Simulation summary

Compound	Symmetry	Case	observed	Functional	Result
C1 Mo1 Nb1 Sn1	P-3m1, no. 164	-	-	PET-MAD-S 1.6 (machine-learned potential)	lowest optical phonon at the zone centre (negative if imaginary) 64.74 cm⁻¹
Ag1 Cu1	Pmmn, no. 59	-	-	DFT-r2SCAN	bulk modulus 125 GPa
B27 titanium monosilicide	-	+1.6% biaxial strain in the (100) plane, other dimensions held	-	DFT-PBEsol	density of states within about 0.2 eV of the Fermi level 0.312 states/eV per atom; energy relative to the unstrained cell 8.630 meV/atom; mean in-plane stress, positive in tension 5.721 GPa
Ba1 Mg1 O2	P4/nmm, no. 129	at 4 GPa	-	MACE-MPA-0 (machine-learned potential)	volume 15.1 Å³ per atom
Ag1 Cu1 Ge2 Sr1	I-4m2, no. 119	-	-	AM05	density of states within about 0.2 eV of the Fermi level 0.317 states/eV per atom
Fe2 Ge1 Si1 Y1	I4mm, no. 107	-0.75% biaxial strain in the (001) plane	-	DFT-PBEsol	strain normal to the (001) plane 1.074 %
Cu2CdGeTe4	I-42m	+1.6% uniaxial strain along [001], other dimensions held	-	r2SCAN+D3(BJ)-ATM	energy relative to the unstrained cell 1.558 meV/atom; uniaxial stress, positive in tension 1.098 GPa
Ag2 Hg2 P2 S1 Se7	P1, no. 1	-	-	DFT-r2SCAN	static dielectric constant 14.1
kesterite-type CZTS	-	-2.4% biaxial strain in the (001) plane	unstrained Cu2ZnSnS4 (I-4): volume = 20.02 Å³/atom (293 K, diffraction)	DFT-r2SCAN	volume 19.4 Å³ per atom
Cd6 O8 Zr1	Fm-3m, no. 225	-	-	r2SCAN+D3(BJ)	volume 13.7 Å³ per atom
lithium disulfide (LiS)	P-6m2, no. 187	-	-	DFT-PBEsol	density of states within about 0.2 eV of the Fermi level 0.124 states/eV per atom
Pt1 Si1 Ta1	Pnma, no. 62	-	-	DFT-PBEsol	volume 14.9 Å³ per atom